DFT results

When Gd$_{3}$NbO$_{7}$ (Ama2, orthorhombic) is calculated with r²SCAN (remark: without LO-TO splitting), the maximum zone-center phonon frequency (no LO-TO splitting) is 837 cm⁻¹.

We ran r2SCANh on Zn2Sn3O8 (C2/m) (remark: without LO-TO splitting) and found that its maximum zone-center phonon frequency (no LO-TO splitting) is 666 cm⁻¹.

We ran r2SCAN+rVV10 on Ag$_{2}$HgSe$_{2}$SiTe$_{2}$ (C2, monoclinic) (remark: without LO-TO splitting) and found that its maximum zone-center phonon frequency (no LO-TO splitting) is 413 cm⁻¹.

When O$_{6}$Rh$_{2}$W (P4$_{2}$/mnm, tetragonal) is calculated with r2SCAN+U (remark: without LO-TO splitting), the maximum zone-center phonon frequency (no LO-TO splitting) is 829 cm⁻¹.

When Cs₂ErAlO₄ (#82) is calculated with PBE0 (remark: without LO-TO splitting), the maximum zone-center phonon frequency (no LO-TO splitting) is 801 cm⁻¹.

When O$_{3}$PaTl (Pm$\bar{3}$m, cubic) is calculated with HSE06 (remark: without LO-TO splitting), the maximum zone-center phonon frequency (no LO-TO splitting) is 390 cm⁻¹.

We ran r2SCAN+rVV10 on Bi$_{2}$O$_{5}$Te (Aem2, orthorhombic) (remark: without LO-TO splitting) and found that its maximum zone-center phonon frequency (no LO-TO splitting) is 766 cm⁻¹. Experimentally, Bi2O5Te (Aem2) has a highest zone-centre phonon of 762 cm⁻¹ (nanostructure, 20 nm, Raman).

When Hf$_{2}$O$_{6}$Zr (I4/m, tetragonal) is calculated with r2SCAN0 (remark: without LO-TO splitting), the maximum zone-center phonon frequency (no LO-TO splitting) is 783 cm⁻¹.